Task: estimate the EAM (force field) result for NiCu4 in I4/m (remark: without LO-TO splitting).
Answer: highest zone-center phonon frequency 243 cm⁻¹

Q: What does HSE06+D3(BJ) give for 2H-NbS2 (under biaxial strain of +2.4% in the (0001) plane, other dimensions fixed) (remark: without LO-TO splitting)?
A: The highest zone-center phonon frequency is 414 cm⁻¹.
As measured, unstrained NbS2 (3-layer polytype, R3m) has a highest zone-centre phonon of 450 cm⁻¹ (Raman spectroscopy).